Within DFT-HSE06, NiAs-type MgTe in P63/mmc is found to have a computed VBM–CBM gap of 1.50 eV. When MgTe (phase not stated) is measured, the band gap is 3.49 eV.
trigonal Ag2 Li1 P2 Yb1 in P3̄m1 was studied in DFT-PBEsol, where its computed VBM–CBM gap equals 0.00 eV.
CrB-type YGe was studied in HSEsol+SOC, where its computed VBM–CBM gap equals 0.00 eV. In the lab, YGe (Cmcm) shows a band gap of 0 eV (metallic, no gap).
Within r2SCAN+SOC, VMo2 in P-3m1 is found to have a computed VBM–CBM gap of 0.00 eV.
Within PBEsol+DMFT, trigonal Mn1 O2 S1 Se1 Sr2 Zn1 in P3m1 (1 + 1 superlattice) is found to have a computed VBM–CBM gap of 2.61 eV.
Within DFT-HSE06, monoclinic Ge1 O4 Ti1 in P2₁ (2 + 2 superlattice) is found to have a computed VBM–CBM gap of 5.68 eV.
Within DFT-HSE06, tetragonal Al1 Se1 in I4/mmm is found to have a computed VBM–CBM gap of 0.78 eV.
Within DFT-HSE06, monoclinic Al1 Ga2 Ir2 La2 in Cm is found to have a computed VBM–CBM gap of 0.00 eV.
tetragonal Cr1 Fe1 Ni8 in P4/m (1 + 1 superlattice) was studied in DFT-r2SCAN, where its computed VBM–CBM gap equals 0.00 eV.
tetragonal Na1 Nb1 O3 in P4mm was studied in WC, where its computed VBM–CBM gap equals 1.69 eV. As measured, Na1 Nb1 O3 (Pbcm) has a band gap of 3.78 eV (295 K, spectroscopic ellipsometry).
Within DFT-PBEsol, cubic K1 O3 Ru1 in Pm3̄m is found to have a computed VBM–CBM gap of 0.00 eV.
monoclinic Hf1 N4 Ru1 Ti1 Zr1 in Pm (2 + 2 superlattice) was studied in DFT-PBEsol, where its computed VBM–CBM gap equals 0.00 eV.
Within DFT-r2SCAN, tetragonal F4 Mn1 O2 Ta1 in P4/mmm (2 + 2 superlattice) (remark: not the ground state) is found to have a computed VBM–CBM gap of 0.00 eV.
monoclinic Fe1 Sc1 Se1 Si1 in C2/m (2 + 2 superlattice) was studied in BEEF-vdW, where its computed VBM–CBM gap equals 0.00 eV.
orthorhombic Pt3 Rb2 S2 Se2 in Cmmm (2 + 2 superlattice) was studied in HSE06@PBE, where its computed VBM–CBM gap equals 2.10 eV.
tetragonal As2 La1 O2 Y1 Zn2 in P4mm (1 + 1 superlattice) was studied in DFT-HSE06, where its computed VBM–CBM gap equals 1.62 eV.